Calculated properties

Crystal & Symmetry & Theory & V/N [Å3/atom] & observed \\
\hline
Ir9CdSn8Bi2 & P-3m1 & DFT (r2SCAN) & 21 & - \\
Ba2HgSe2 & P42/mcm & r2SCAN+rVV10 & 35 & - \\
ScTiPd2Sn2 & P-4m2 & DFT (LDA) & 20 & - \\
O2Ti & Fmm2 & DFT (r2SCAN) & 12 & O2Ti (P42/mnm): volume 10.40 Å³/atom (diffraction) \\
tetragonal MoO2 & - & r2SCAN+U & 12 & volume 11.02 Å³/atom (diffraction) \\
C2OTi3 & P63/mmc & DFT (r2SCAN) & 10 & - \\
B3CoNi2 & Cmcm & DFT (r2SCAN) & 8 & - \\
CuGeNd & P63/mmc & DFT (r2SCAN) & 21 & - \\
FeO3Sb & R-3 & r2SCAN+U & 16 & - \\
TiS2 & R-3m & r2SCAN+rVV10 & 21 & TiS2 (C2/m): volume 39.12 Å³/atom (diffraction) \\
Ga12SbAs2P9 & Cm & r2SCAN+rVV10 & 21 & - \\
Bi12MoSb11Te35S & P1 & r2SCAN+rVV10 & 34 & - \\
SiTa3 & I-4 & DFT (r2SCAN) & 17 & - \\
AgCuKS4Sb & I-4 & HSE06+D3 & 23 & - \\
Mg3S6Si2 & P-31c & hybrid DFT (HSE06) & 20 & - \\
CHgNb2 & P-3m1 & DFT (r2SCAN) & 16 & - \\
AsCu3S4 & P-43m & HSE06+D3 & 22 & AsCu3S4 (Pmn21): volume 18.27 Å³/atom (diffraction) \\
O6ReV & R3 & r2SCAN+U & 12 & - \\
Ti4Nb3Pt5B15 & P3m1 & DFT (r2SCAN) & 10 & - \\
NbSi2 & Ccce & DFT-PBEsol & 14 & NbSi2 (P6222): volume 14.60 Å³/atom (diffraction) \\
Ag2HgSiTe4 & P-42m & r2SCAN+rVV10 & 31 & - \\
As6Be3Ge2Si & I-42d & r2SCAN+rVV10 & 19 & - \\
Al2Be11Pd13 & Cmmm & DFT (r2SCAN) & 12 & - \\
Ga2N4SnZn & I-4 & DFT (r2SCAN) & 12 & - \\